Computed values

At the MACE-MPA-0 (machine-learned potential) level, Ag3Cu3Sn2 [Pm] (-1.5% biaxial strain in the (001) plane) shows an energy relative to the unstrained cell of 2.547 meV/atom and a mean in-plane stress, positive in tension of -1.592 GPa.
According to HSEsol, KYTi2O6 [P4/mmm] (at 6 GPa) has a calculated smallest direct gap of 3.551 eV.
According to LDA, wurtzite HgTe [P63mc] (on the lattice of CdTe) (remark: doubtful) has a shear modulus (Hill average) of 13.29 GPa, a Young's modulus (Hill average) of 36.64 GPa, an elastic constant C11 of 68.53 GPa, an elastic constant C12 of 45.94 GPa, an elastic constant C13 of 35.05 GPa and an elastic constant C33 of 84.19 GPa. When unstrained HgTe (F-43m) is measured, the shear modulus is 14.7 GPa and the Young's modulus is 39.4 GPa (290 K, Hill average from single-crystal stiffnesses).
According to HSE06@PBE, TaNbO5 [C2/m] has a calculated band gap of 3.70 eV.